Simulation summary

* InAl3(0001) slab [P6_3/mmc], film 12.8 angstroms in thickness: RPBE (remark: doubtful: it includes the strain energy of another functional's geometry) E_surf 0.45 J/m^2
* HfZr5N6 [P-6m2]: LAK ΔE_f -1.79 eV per atom
* Sr2HfZrO6(100) slab [I4/m], film 5.7 angstroms in thickness: DFT (PBEsol) E_surf 1.10 J/m^2
* B4PN3 [P-43m]: DFT (PBEsol) harmonic average of the effective mass of holes over crystal directions 0.417 m_e
* YSc2InN4 [I-4m2], hafnium-on-scandium substitution (site 1 of 2), substituted fraction x = 1/8: DFT (PBE) lattice parameter a 4.676 Å, lattice constant c 9.388 Å, mean distance between the dopant and its 6 nearest neighbours 2.249 Å, relative change in mean atomic volume 0.418 %
* Hf3TiCN3 [R3m], boron-on-nitrogen substitution (site 1 of 3), with 16.7% boron: DFT (PBE) lattice parameter a 3.211 Å, lattice constant c 31.32 Å, mean distance between the dopant and its 6 nearest neighbours 2.283 Å, relative change in mean atomic volume 2.312 %
* TaWMo [Fmm2], (010) surface, 4.6 Å film: DFT (PBE) mean distance to the closest neighbouring atom 2.618 Å, geometric slab thickness excluding atomic radii 2.342 Å, shortest interatomic distance 2.548 Å
* Mo3Al3Si2Ge [C2]: WC (remark: doubtful: it includes the strain energy of another functional's geometry) MoAlGe–MoAlSi mixing energy (P3212 endmembers as reference) 2.684 meV per atom
* tetragonal strontium titanate: PET-MAD-S 1.6 (machine-learned potential) average volume per atom 11.9 Å³/atom [experiment: volume = 11.84 Å³/atom (diffraction)]
* As2S3 (arsenic trisulfide) [P2_1/c], two-dimensional crystal, thickness 1 layer: PBE+D3(BJ) calculated direct band gap 2.222 eV [experiment: bulk As2S3 (phase not stated): smallest direct gap = 2.9 eV (single crystal, 10 K, strong direct-transition edge, optical absorption)]
* Pd2InSb, (100) film, about 8 Å thick (on the ordered crystal's own axes), with Al for the outermost In: r2SCAN meta-GGA DOS within ~0.2 eV of E_F 0.383 states/eV per atom
* PtPdS4 [P2/m]: PBE+D3(BJ) average volume per atom 16.8 Å³/atom
* AgCuSn [I4/mmm]: DFT (PBEsol) DOS within ~0.2 eV of E_F 0.338 states/eV per atom
* TiMoN2 [P-6m2], (11-20) surface, 8.6 Å film: DFT (PBEsol) mean distance to the closest neighbouring atom 2.041 Å, geometric slab thickness excluding atomic radii 7.181 Å, shortest interatomic distance 1.934 Å
* defect chalcopyrite zinc gallium selenide [I-4]: r2SCAN meta-GGA calculated bandgap energy 2.04 eV [experiment: band gap = 2.2 eV (defect chalcopyrite, 298 K, approximate)]
* CaPbMo2O8 [I-4], chlorine-on-oxygen substitution (site 1 of 2), with 12.5% chlorine: SCAN total spin moment m_s of the cell 1 Bohr magnetons, max. atomic spin moment m_s 0.771 Bohr magnetons
* AuAlTe2 [P3m1]: PET-OMat-S (machine-learned potential) C44 10.48 GPa, Poisson's ratio from the Hill-averaged bulk and shear moduli 0.395, longitudinal wave velocity of the polycrystalline aggregate 2.956 km/s, shear sound speed (polycrystalline) 1.232 km/s, θ_D from the mean sound velocity 131.2 K
* marcasite FeTe2 [Pnnm], (001) surface, 11.5 Å film: DFT (PBEsol) (remark: doubtful) E_surf 1.22 J/m^2
* ZrSn2S6, sheet: HSE03 calculated bandgap energy 1.65 eV
* half-Heusler HfPtGe(110) slab [F-43m], film 6.5 angstroms in thickness: DFT (PBEsol) E_surf 2.17 J/m^2
* NaAuF4 [I4/mcm], neutral F vacancy, 24-atom cell: r2SCAN meta-GGA calculated widest DOS gap near the Fermi level E_F 1.812 eV, calculated gap between the highest occupied and lowest unoccupied levels 1.294 eV
* cristobalite-type germanium dioxide(001) slab [P4_12_12], film 9.0 angstroms in thickness: r2SCAN meta-GGA electron affinity 5.62 eV
* L12 PtCu3, iridium-on-platinum substitution, substituted fraction x = 1/8: SevenNet-l3i5 (machine-learned potential) substitutional energy 1.44 eV
* PdCo5 [P-6m2]: DFT (PBE) lattice parameter a 2.570 Å, lattice constant c 12.30 Å
* PtNiAlAs [Pmn2_1]: PET-OMat-S (machine-learned potential) bulk modulus B_0 131 GPa
* GeSe (germanium selenide) [Pnma], at a (100) biaxial strain of +2%: DFT-LDA calculated widest DOS gap near the Fermi level E_F 0.879 eV, calculated gap between the highest occupied and lowest unoccupied levels 0.879 eV [experiment: unstrained GeSe (orthorhombic distorted rocksalt, Pnma): band gap = 1.1 eV]
* LiCaN(010) slab [Pnma], film 5.4 angstroms in thickness: DFT (PBEsol) IP 3.30 eV
* NbCo2 [R-3m], at a (111) biaxial strain of +0.5%: DFT (PBEsol) DOS within ~0.4 eV of E_F 1.523 states/eV per atom
* NiAs-type SnCu(10-10) slab [P6_3/mmc], film 14.1 angstroms in thickness: DFT-LDA work function 4.60 eV
* InGaAlBSb4 [Cm], germanium-on-gallium substitution, substituted fraction x = 1/4: r2SCAN meta-GGA lattice parameter a 15.95 Å, b-axis length 4.248 Å, lattice constant c 7.420 Å, mean distance between the dopant and its 4 nearest neighbours 2.726 Å, relative change in mean atomic volume 0.503 %
* PbGe7 [P3m1], neutral Pb vacancy, 32-atom cell, Ge-rich: SevenNet-0 (machine-learned potential) E_f 0.61 eV
* TiNbGe2(010) slab [Cmmm], film 9.4 angstroms in thickness: PW91 work function 3.78 eV